Simulation summary

Hf<sub>3</sub>Zr<sub>2</sub>N<sub>5</sub> (Cm), point defect Va<sub>Zr</sub><sup>0</sup> (site 2 of 2), 30-atom simulation cell, with respect to the elemental phases
functional: r2SCAN meta-GGA
remark: doubtful: it includes the strain energy of another functional's geometry
E<sub>form</sub>: 3.09 eV

(100) CaCo<sub>2</sub>Si<sub>2</sub>N surface (I4/mmm), 5.5-Å-thick slab
functional: r2SCAN meta-GGA
E<sub>vac</sub> − E<sub>F</sub>: 4.24 eV

HfZrTi<sub>3</sub>N<sub>5</sub> (I4mm)
functional: DFT (PBEsol)
enthalpy of formation: -1.87 eV atom⁻¹

W<sub>2</sub>S<sub>3</sub>Te (Cm)
functional: rVV10
lowest Γ-point phonon frequency excluding acoustic modes (imaginary reported as negative): 101.4 cm-1

Ti5Ir3 (P4/mmm), Mo substituting for Ti (site 3 of 3), 1 in 20
functional: OFR2
remark: doubtful: it includes the strain energy of another functional's geometry
ΔE<sub>sub</sub>: 1.12 eV

GeSiC (I-4m2), P substituting for Si, 1 in 10
functional: r2SCAN meta-GGA
electronic density of states near the Fermi level (within about 0.4 eV): 0.113 states/eV per atom

NiTa<sub>2</sub>Se<sub>6</sub> (C2/m), 2D form, 1 monolayer
functional: HSE06+D3(BJ)
electronic density of states near the Fermi level (within about 0.2 eV): 0.146 states/eV per atom

TiAuCu<sub>2</sub> (Fm-3m)
functional: DFT (PBEsol)
electronic density of states near the Fermi level (within about 0.4 eV): 0.612 states/eV per atom
G<sub>VRH</sub>: 49.87 GPa
E<sub>Hill</sub>: 136.4 GPa
highest zone-center phonon frequency of the computed cell: 247.6 cm-1
Poisson's ratio from the Hill-averaged bulk and shear moduli: 0.368

(100) perovskite GdNiO<sub>3</sub> surface (Pnma), 8.2-Å-thick slab
functional: DFT (PBEsol)
net magnetization: 1.46 Bohr magnetons per atom

(010) La<sub>2</sub>AgF<sub>8</sub> surface (C2/m), 11.3-Å-thick slab
functional: HISS
E<sub>vac</sub> − E<sub>F</sub>: 6.80 eV

Ga<sub>4</sub>PAs<sub>3</sub> (P3m1), point defect P<sub>Ga</sub><sup>0</sup> (site 7 of 8), 48-atom simulation cell, with respect to the elemental phases
functional: DFT (PBEsol)
E<sub>form</sub>: 2.31 eV

GeNb<sub>2</sub>SiSb<sub>2</sub> (P-4m2), point defect Ge<sub>i</sub><sup>0</sup>, 24-atom supercell
functional: TM
electronic density of states near the Fermi level (within about 0.4 eV): 0.409 states/eV per atom

AgBi2Se3Cl (P21/m), (010) surface, 4.1 Å film
functional: MS1
ionization potential: 5.47 eV

Nb2Sb12Te21 (R-3), far pair
functional: rVV10
calculated energy gap between occupied and unoccupied states: 0.000 eV

Au<sub>3</sub>Ag<sub>2</sub>In<sub>3</sub> (C2/m), point defect Pb<sub>In</sub> (next to 4 Ag and 6 Au), 1 out of 9
functional: r2SCAN+SOC
remark: doubtful: it includes the strain energy of another functional's geometry
ΔE<sub>sub</sub>: 0.64 eV

Cu2ZnSiS3Te (Cm), (010) surface, 3.8 Å film
functional: DFT (PBEsol)
ionization potential: 5.49 eV

HgS (Pmn21), Ga substituting for Hg (4-fold site), 1 in 12
functional: HSE06+D3(BJ)
remark: doubtful: it includes the strain energy of another functional's geometry
ΔE<sub>sub</sub>: -0.73 eV

Nb<sub>3</sub>Zn (Pm-3n), point defect Va<sub>Zn</sub><sup>0</sup>, 32-atom cell, Nb-rich growth conditions
functional: HSE06 hybrid DFT
remark: doubtful: it includes the strain energy of another functional's geometry
E<sub>form</sub>: 3.34 eV

NiVO4 (C2/m), (001) surface, 12.0 Å film
functional: HSE06 hybrid DFT
largest single-site spin moment (m<sub>max</sub>): 1.014 Bohr magnetons

Al7P5As2 (R3m), neutral Al interstitial, 56-atom cell
functional: HSE06 hybrid DFT
calculated largest spacing between adjacent energy levels near the Fermi level: 0.536 eV
calculated energy gap between occupied and unoccupied states: 0.000 eV

Ga<sub>2</sub>TeSe (C2/m), 2D form, thickness of 3 layers
functional: HSE06+D3(BJ)
calculated band gap E<sub>g</sub>: 1.57 eV
experimental value: GaTe0.5Se0.5 (alloy, monoclinic, C2/m): band gap 1.8 eV (nanostructure, photoluminescence)

MgScCu<sub>2</sub> (P6<sub>3</sub>/mmc)
functional: DFT-LDA
remark: doubtful: it includes the strain energy of another functional's geometry
enthalpy of formation: -0.18 eV atom⁻¹

Cr12Sn3Si (Fm-3)
functional: HISS
calculated band gap E<sub>g</sub>: 0.00 eV

Rb<sub>4</sub>IrO<sub>4</sub> (C2/m), point defect Va<sub>Rb</sub><sup>0</sup> (4-fold site), 36-atom supercell
functional: HSE06 hybrid DFT
calculated energy gap between occupied and unoccupied states: 0.027 eV
total spin magnetic moment of the cell: 11 Bohr magnetons
largest single-site spin moment (m<sub>max</sub>): 1.435 Bohr magnetons

W<sub>3</sub>S<sub>4</sub>Se<sub>2</sub> (Amm2)
functional: HSE06+D3(BJ)
calculated band gap E<sub>g</sub>: 1.47 eV

Nb (Fd-3m)
functional: LDA (VWN)
calculated band gap E<sub>g</sub>: 0.00 eV
experimental value: Nb (Im-3m): band gap 0 eV (a metal, no gap)

Ru<sub>4</sub>Ir<sub>4</sub>Co, slab model of the (100) surface, approximately 8 Å thick, indexed in the ordered unit cell, with Pt on the outermost Ir sites
functional: HSE06 hybrid DFT
remark: doubtful
E<sub>vac</sub> − E<sub>F</sub>: 4.48 eV

(101) TaCu surface (P4/nmm), 10.4-Å-thick slab
functional: AM05
remark: doubtful: it includes the strain energy of another functional's geometry
surface energy σ: 2.79 J m⁻²

LaAuS2 (Pmma), (001) surface, 5.8 Å film
functional: HSE06 hybrid DFT
electron affinity (EA): 2.98 eV

(11-20) MgHgS<sub>2</sub> surface (R-3m), 3.9-Å-thick slab
functional: HSE06 hybrid DFT
calculated band gap E<sub>g</sub>: 3.62 eV

CdHg<sub>3</sub>As<sub>8</sub> (C222)
functional: r2SCAN meta-GGA
mean bond length at the Hg site for 4-fold coordination: 2.749 angstrom

ScRhCoIn (F-43m)
functional: HSE06 hybrid DFT
calculated band gap E<sub>g</sub>: 0.00 eV